{"formula": "Hf2ZrNbO8", "sg": "Amm2", "case": "neutral point defect Nb(i), 24-atom cell", "xc": "r²SCAN", "remark": "doubtful", "average DOS within approximately ±0.4 eV of the Fermi level [states/eV per atom]": 0.368}
{"formula": "(100) yttrium orthotantalate surface", "sg": "P2_1", "case": "5.1 Å film", "xc": "PBE", "EA [eV]": 3.84}
{"formula": "HfZrN2", "sg": "P4/mmm", "case": "(110) surface, 6.8 Å film", "xc": "PBE", "work function φ [eV]": 2.30}
{"formula": "In2GaAlN4", "sg": "I-4", "case": "Hg substituting for Ga, 1 in 4", "xc": "PBE", "remark": "doubtful", "net magnetic moment of the simulation cell (spin only) [μB]": 0.333, "maximum atom-resolved spin moment [μB]": 0.056}
{"formula": "(010) Ag2Cd surface", "sg": "Immm", "case": "8.3 Å film", "xc": "optB88-vdW", "work function φ [eV]": 4.07}
{"formula": "2H-copper(I) gallium oxide", "measured": "CuGaO2 (phase not stated): optical gap = 3.6 eV (direct absorption edge, at F and L points)", "xc": "r²SCAN", "calculated width of the largest electronic gap close to EF [eV]": 1.298, "calculated energy separation between the highest filled and lowest empty states [eV]": 1.298}
{"formula": "(001) monoclinic zirconium(IV) oxide surface", "case": "7.8 Å film", "measured": "ZrO2 (monoclinic, P21/c): mean surface energy = 1.9 J/m² (surface enthalpy, derived from experimental data)", "xc": "r²SCAN", "surface energy per unit area [J/m^2]": 1.49}
{"formula": "AgTiGe", "case": "(10-10) surface slab, about 12 Å thick (on the ordered crystal's own axes), with Pd for the outermost Ag", "xc": "WC", "magnetization M [μB/atom]": 0.15}
{"formula": "(11-20) FeRh2Ni surface", "sg": "P-6m2", "case": "7.8 Å film", "xc": "PBEsol", "remark": "doubtful", "average nearest-neighbor distance [Å]": 2.403, "extent of the slab's atomic coordinates along the surface normal [Å]": 6.504, "shortest interatomic contact [Å]": 2.278}
{"formula": "Sn2S3Se", "sg": "Cm", "xc": "PBE+D3(BJ)", "mean interatomic distance between sulfur and its 3 nearest neighbouring atoms [Å]": 2.591}
{"formula": "(11-20) Ga5PAs4 surface", "sg": "R3m", "case": "6.0 Å film", "xc": "LDA", "remark": "doubtful: it includes the strain energy of another functional's geometry", "surface energy per unit area [J/m^2]": 0.87}
{"formula": "wolfram", "sg": "Im-3m", "measured": "volume = 15.85 Å³/atom (diffraction)", "xc": "SevenNet-0 (machine-learned potential)", "atomic volume [Å³ per atom]": 16.2}